{"compound": "UIr2Si2 (uranium iridium silicide)", "space_group": "P4/nmm", "method": "r2SCAN", "largest atomic magnetic moment [μB]": 2.17, "magnetic polarization J [T]": 0.00, "magnitude of the spin polarisation P at the Fermi energy [%]": 0.0, "magnetic energy difference ΔE = E_other − E_FM (lowest-energy other order) [meV per magnetic atom]": -39, "measured": "ordered moment = 0.1 μB (for U, neutron diffraction)"}
{"compound": "Ni2O3 (dinickel trioxide)", "space_group": "Fddd", "method": "r2SCAN+U", "ρ [g/cm³]": 5.68, "measured": "Ni2O3 (phase not stated): density = 4.83 g/cm³"}